DFT results

Task: estimate the DFT-PBE result for Zn3MgSe4 (Pmm2) (remark: without LO-TO splitting).
Answer: top zone-centre optical mode 292 cm^-1

Q: What does MACE-MPA-0 (machine-learned potential) give for Cu4Ni2Co (Imm2) (remark: without LO-TO splitting)?
A: The top zone-centre optical mode is 244 cm^-1.

Task: estimate the PBE+SOC result for Cd2SeTe (P-4m2) (-0.8% biaxial strain in the (001) plane) (remark: without LO-TO splitting).
Answer: top zone-centre optical mode 167 cm^-1

Task: estimate the DFT-PBEsol result for Pt3N (P6322) (remark: without LO-TO splitting).
Answer: top zone-centre optical mode 377 cm^-1

Q: What does PBE+D4 give for Zn2MgO3 (P-3m1) (at 9 GPa) (remark: without LO-TO splitting)?
A: The top zone-centre optical mode is 589 cm^-1.

Q: What does MACE-MPA-0 (machine-learned potential) give for YSc6InN8 (Pmm2) (remark: without LO-TO splitting)?
A: The top zone-centre optical mode is 599 cm^-1.

Q: What does DFT-PBE give for L10 CuNi (P4/mmm) (+3% uniaxial strain along [100], other dimensions held) (remark: without LO-TO splitting)?
A: The top zone-centre optical mode is 258 cm^-1.

Q: What does DFT-PBE give for rhombohedral BaTiO3 (R3m) (+3% biaxial strain in the (0001) plane) (remark: without LO-TO splitting)?
A: The top zone-centre optical mode is 542 cm^-1.
Measurements on unstrained BaTiO3 (R3m) find a highest zone-centre phonon of 522 cm⁻¹ (single crystal, Raman scattering).